First-principles data

At the HISS level, ordered BiSbS1.5Te1.5 (#10) shows a calculated bandgap of 0.49 eV. At the hybrid DFT (HSE06) level, a Zn dopant on a Ga site in Mo3GaSe3 (#176) (1/4 substitution) (remark: doubtful: it includes the strain energy of another functional's geometry) shows a ΔE_sub of 0.78 eV. At the DFT (PBEsol) level, the (010) ordered Rb0.5K0.5PtO2 surface (#38) (7.1 Å thick film) shows a work function φ of 3.72 eV. At the hybrid DFT (HSE06) level, Pt5Ag (#65) shows a calculated bandgap of 0.00 eV. At the DFT (PBEsol) level, a film, in (100) orientation, of YNiSiN (film thickness ~7 Å, plane indexed on the ordered lattice) shows a calculated bandgap of 0.00 eV. At the hybrid DFT (HSE06) level, Mg substituting for Ti in LiNbO3-type ZnTiO3 (R3c) (12.5% Mg) shows a calculated largest spacing between adjacent energy levels near the Fermi level of 3.853 eV, a calculated electronic gap between occupied and empty levels of 0.200 eV, a M_tot per cell of 2 Bohr magnetons and a largest single-site spin moment (m_max) of 0.193 Bohr magnetons. When undoped ZnTiO3 (R-3) is measured, the band gap is 3.1 eV. According to DFT (r2SCAN), the (11-20) Zr6AlN surface (#148) (8.4 Å thick film) has a mean nearest-neighbor separation of 2.308 Å, a film thickness measured between the outermost atomic centers of 7.365 Å and a separation of the closest pair of atoms of 2.092 Å. According to DFT (PBEsol), the (11-20) Ca2NH surface (#166) (3.5 Å thick film) has a calculated minimum direct band gap of 1.503 eV. According to DFT (PBEsol), the (11-20) Fe2PtNi surface (#166) (6.5 Å thick film) has a calculated bandgap of 0.00 eV. According to r²SCAN+D3(BJ), a sheet of OsOF3 (Cmcm) (2 layers) has a mean nearest-neighbor separation of 1.873 Å, a z_max − z_min of the atomic positions of 7.774 Å and an average interlayer distance d of 4.050 Å. According to r²SCAN+D3(BJ), 1T'-TaTe2 (#12) has an a-axis lattice constant of 14.81 Å, a unit cell dimension b of 3.660 Å and a c-axis length of 9.453 Å. As measured, TaTe2 (C2/m) has a = 14.76, b = 3.63, c = 9.32 Å (X-ray diffraction at room temperature, on the paper's own axes). According to PET-OMat-S (machine-learned potential), the (10-10) surface of BaPd2Au (R-3m) (4.0 Å film) has an E_surf of 0.84 J m-2. According to DFT (r2SCAN), ZrTi6Sb6 (#191) has a density of electronic states g(E) within roughly 0.4 eV on either side of the Fermi level of 0.532 states/eV per atom. According to DFT (r2SCAN), neutral antisite Cu on the Zr sublattice in ZrCu4Zn (#216) (24 atoms/cell) has an average nearest-neighbor outward relaxation at the defect site of -0.060 Å and a largest host-atom relaxation distance of 0.179 Å. According to hybrid DFT (HSE06), N substituting for O (next to 3 Sn) in Mn2Sn3O8 (C2/m) (1 in 16) (remark: doubtful) has a calculated largest spacing between adjacent energy levels near the Fermi level of 0.797 eV. According to HSEsol, neutral antisite Ru on the vanadium sublattice in VRuCoPt (#47) (32 atoms/cell) has a density of electronic states g(E) within roughly 0.4 eV on either side of the Fermi level of 0.518 states/eV per atom. At the DFT (PBEsol) level, the (110) V2Mo13 surface (#2) (8.3 Å thick film) shows a work function φ of 3.92 eV. At the DFT (r2SCAN) level, a neutral Zn vacancy (9-fold site) in MgScZn3 (#11) (40 atoms/cell) shows a density of electronic states g(E) within roughly 0.4 eV on either side of the Fermi level of 0.485 states/eV per atom. At the DFT (r2SCAN) level, SrGaSi (#109) shows an a-axis lattice constant of 4.393 Å and a c-axis length of 14.66 Å. According to DFT (r2SCAN), Sr4Ga3Ge (#25) has a density of electronic states g(E) within roughly 0.4 eV on either side of the Fermi level of 0.604 states/eV per atom. According to DFT (r2SCAN), the (11-20) MgBe2P2 surface (#164) (7.3 Å thick film) has a CBM depth below vacuum of 3.49 eV. At the SevenNet-l3i5 (machine-learned potential) level, neutral antisite Te on the Se sublattice (site 6 of 7) in ordered W0.75Mo0.25Se1.75Te0.25 (#6) (24-site supercell, all Δμ = 0 relative to the elemental phases) (remark: doubtful: it includes the strain energy of another functional's geometry) shows a ΔE_f of 0.85 eV. According to hybrid DFT (HSE06), a film, in (101) orientation, of Ta3WRu2 (roughly 9 Å in thickness, a {310} face of the cubic parent, outermost ruthenium substituted with cobalt) has a net magnetization of 0.13 Bohr magnetons per atom. According to DFT (PBEsol), Sc6Co3As2P (#5) has a bulk elastic modulus of 113 GPa. According to DFT (r2SCAN), Ra2TeF2 (I4/mmm) has an a-axis lattice constant of 4.506 Å, a c-axis length of 14.41 Å, a calculated density of 7.011 g cm⁻³, a mean nearest-neighbor separation of 2.946 Å and a separation of the closest pair of atoms of 2.735 Å. According to vdW-DF-C09, a neutral Cl vacancy in InSbCl6 (#149) (24 atoms/cell) has a M_tot per cell of 1 Bohr magnetons and a largest single-site spin moment (m_max) of 0.425 Bohr magnetons. At the DFT (r2SCAN) level, Cr substituting for V (8-fold site) in MgV4O10 (Amm2) (12.5% Cr) shows a spin polarization near the Fermi level of 91.03 %, a M_tot per cell of 5 Bohr magnetons and a largest single-site spin moment (m_max) of 0.960 Bohr magnetons. At the optPBE-vdW level, SrPb2SnO (#123) shows a ΔH_f of -0.89 eV/atom. According to DFT (r2SCAN), an As dopant on a Sb site (4-fold site) in Ca2IrNi4Sb3 (#21) (1/9 substitution) has an a-axis lattice constant of 5.983 Å, a unit cell dimension b of 5.935 Å, a c-axis length of 10.26 Å, an average distance from the dopant site to its 4 nearest neighbors of 2.343 Å and an atomic volume change ΔΩ/Ω_0 of -1.010 %. According to PET-MAD-S 1.6 (machine-learned potential), Fr3IrF6 (#225) has an elastic stiffness constant C11 of 77.82 GPa, an elastic stiffness constant C12 of 20.03 GPa and an elastic stiffness constant C44 of 0.01 GPa. According to hybrid DFT (HSE06), AlGaTe5 (#82) has a cell volume per atom of 32.6 Å³ per atom. According to hybrid DFT (HSE06), a Hg dopant on an In site in La4RhIn (#15) (1/4 substitution) has a density of electronic states g(E) within roughly 0.4 eV on either side of the Fermi level of 0.799 states/eV per atom.